Computed values

Formula  Symmetry  System  expt.  Theory  Remark  Result
SrBiO3  -  (11-20) film, about 12 Å thick (on the ordered crystal's own axes)  -  HSE06  -  theoretical VBM–CBM gap 1.79 eV
Pd3In  P63/mmc  neutral In-on-Pd antisite, 24-atom cell  -  HSE06  -  average DOS within approximately ±0.4 eV of the Fermi level 0.252 states/eV per atom
Fr2CuF6  Fm-3m  neutral O interstitial, 36-atom cell  -  PBEsol  -  near-EF spin polarization 75.45 %; total spin moment ms of the cell 2 μ_B; highest spin moment of any atom 2.014 μ_B
ScTeSe (010)  Cmcm  21.7 Å film  -  MACE-MPA-0 (machine-learned potential)  -  surface energy 0.40 J/m2
triclinic CuWO4  -  -  ordered moment = 0.67 μB (triclinic cuproscheelite, for Cu)  AM05  not the ground state  average DOS within approximately ±0.4 eV of the Fermi level 0.428 states/eV per atom; near-EF spin polarization -2.58 %; highest spin moment of any atom 0.066 μ_B
Ta4Cu3  P6/mmm  neutral Cu vacancy, 28-atom cell  -  r2SCAN  -  average DOS within approximately ±0.4 eV of the Fermi level 0.799 states/eV per atom
ScOF  Pnma  S substituting for O, 1 in 16  -  HSE06  -  lattice parameter a 7.401 Å; cell parameter along the b axis 3.436 Å; c-axis length 5.454 Å; average bond length at the dopant site (4 nearest neighbors) 2.409 Å; relative variation of the volume per atom 3.613 %
ordered Rb0.75K0.25CO  Amm2  -  -  WC  doubtful  mh* (harmonic average over directions) 2.757 mₑ
Ir8SiGe3  Pm  -  -  MACE-MPA-0 (machine-learned potential)  -  incompressibility 333 GPa
HfPt2S2Se4  P3m1  -  -  HSE06+D3(BJ)  -  theoretical width of the largest electronic gap close to EF 0.707 eV; theoretical gap between the highest occupied and lowest unoccupied levels 0.707 eV
SrIn2Bi  Pmmn  -  -  PBEsol  without LO-TO splitting  highest-frequency Γ mode without LO–TO splitting 140 cm-1
MnPd2O6  P-31m  neutral O-site vacancy, 27-atom cell  -  TASK  -  total spin moment ms of the cell 9 μ_B; highest spin moment of any atom 3.253 μ_B